First-principles data

MgSn2ZnO4 (I4mm, no. 107) by PBE+D3(BJ) => formation energy -1.5 eV/atom
Sr2Cr2SiO7 (P21, no. 4) by PBE+U => largest spin moment on one atom 2.890 μB
Cd4HgZnS6 (Cm), at 2 GPa by DFT-PBE => lattice constant a 17.91 Å, lattice constant b 4.086 Å, lattice constant c 8.201 Å, density 5.164 g/cm³, mean distance to the nearest neighbour 2.472 Å, shortest distance from Hg to its first shell of neighbours 2.547 Å
GeTi5C5Sn (Cm, no. 8) by DFT (LDA) => volume 11 Å³/atom
GdRuSn4 (I4/mcm, no. 140) by PBE+U => volume 25 Å³/atom
LiSe2NbO7 (Cmcm, no. 63) by PBE+D3(BJ) => calculated band gap 2.5 eV
MnFe2Ni (P4mm, no. 99) by DFT-PBE => calculated band gap 0.0 eV
Pb2SnS2Te (Immm, no. 71), under biaxial strain of -3% in the (001) plane by DFT-PBE => volume 28 Å³/atom
AlAg (Pm-3m, no. 221) by DFT-PBEsol => density of states within about 0.2 eV of the Fermi level 0.454 states/eV per atom, mean Fermi velocity 8.458 10⁵ m/s
Hf2ZrSnO8 (Pmm2, no. 25) by DFT-r2SCAN (remark: doubtful) => hole mass (harmonic mean over directions) 1.790 m_e
SnS2, freestanding sheet by SCAN => ionization potential 7.1 eV
InGaAl2P4 (Pm, no. 6) by optB88-vdW => electron effective mass 0.24 m_e
SrVAs2 (I4/mmm, no. 139) by DFT-PBEsol => formation energy -0.7 eV/atom
HfPtS4 (P2/m, no. 10), under biaxial strain of +2% in the (100) plane by PET-OMAD-S+D3(BJ) (machine-learned potential) => energy relative to the unstrained cell 6.174 meV/atom, mean in-plane stress, positive in tension 2.608 GPa
YSc4In2N7 (R3m, no. 160), -3% biaxial (11-20) strain at constant perpendicular cell length by DFT-PBEsol => hole mass (harmonic mean over directions) 0.389 m_e, energy relative to the unstrained cell 35.56 meV/atom, mean in-plane stress, positive in tension -16.61 GPa
Hf4S6TeSe (Pm, no. 6) by r2SCAN+rVV10 => density of states within about 0.4 eV of the Fermi level 0.071 states/eV per atom
full-Heusler Co2FeAl by PBE+D2 => mean Fermi velocity 6.196 10⁵ m/s, largest spin moment on one atom 2.743 μB [measured: CoFe0.5Al0.5 (Pm-3m): ordered moment 2.68 μB (film, 10 nm, for Fe, 300 K, XMCD sum rules)]
TiN, +2% biaxial (001) strain at constant perpendicular cell length by GFN1-xTB (tight binding) (remark: without LO-TO splitting) => highest zone-center phonon 282 cm-1
Pb2AlTaO6 (P4/mmm, no. 123) by HSE06@PBE => calculated smallest direct gap 2.823 eV
ordered In0.5Ga0.5As (R-3m, no. 166) by CHGNet 0.3.0 (machine-learned potential) (remark: without LO-TO splitting) => highest zone-center phonon 101 cm-1
ordered Sn0.5Ge0.5O2 (Cmmm, no. 65), under +3.6% shear between [001] and [010] by rigid-ion Morse (force field) (remark: without LO-TO splitting) => highest zone-center phonon 919 cm-1
Sc2InN3 (P-3m1, no. 164), fixed Sc2GaN3 cell by GW (G0W0 from PBE) => calculated smallest direct gap 3.201 eV
WSSe (P3m1, no. 156) by GFN1-xTB (tight binding) => volume 18 Å³/atom
InGa2AlO6 (R3, no. 146), under biaxial strain of -1% in the (0001) plane by PBE+D3 => calculated smallest direct gap 2.582 eV
Y3Ge6N11 (P4bm, no. 100), under biaxial strain of +1% in the (001) plane by DFT-PBEsol => lattice constant a 10.33 Å, lattice constant c 5.090 Å, density 5.233 g/cm³, mean distance to the nearest neighbour 1.904 Å, shortest distance from N to its first shell of neighbours 1.784 Å, longest distance from N to its first shell of neighbours 1.870 Å
VNbTi2Si4 (Pmmm, no. 47), under 2.5 GPa pressure by DFT-r2SCAN => lattice constant a 3.499 Å, lattice constant b 4.324 Å, lattice constant c 7.491 Å, density 5.156 g/cm³, mean distance to the nearest neighbour 2.553 Å
AgCoAl (I4mm, no. 107) by MACE-MPA-0 (machine-learned potential) => lowest optical phonon at the zone centre (negative if imaginary) 105.4 cm⁻¹
CaSO4 (F-43m, no. 216) by PBEsol+D3(BJ) (remark: doubtful) => hole mass (harmonic mean over directions) 3.471 m_e
BaSrZr2O6 (Amm2, no. 38) by DFT-PBE => volume 15 Å³/atom
ErCoZn3 (Pm-3m) by DFT-PBE => formation energy -0.2 eV/atom
rock-salt PdC by DFT-PBEsol => density of states within about 0.2 eV of the Fermi level 0.585 states/eV per atom, mean Fermi velocity 5.810 10⁵ m/s
Mg3SSe2 (P3m1, no. 156), under uniaxial strain of -1% in the [11-20] direction by DFT-PBE => static dielectric constant 7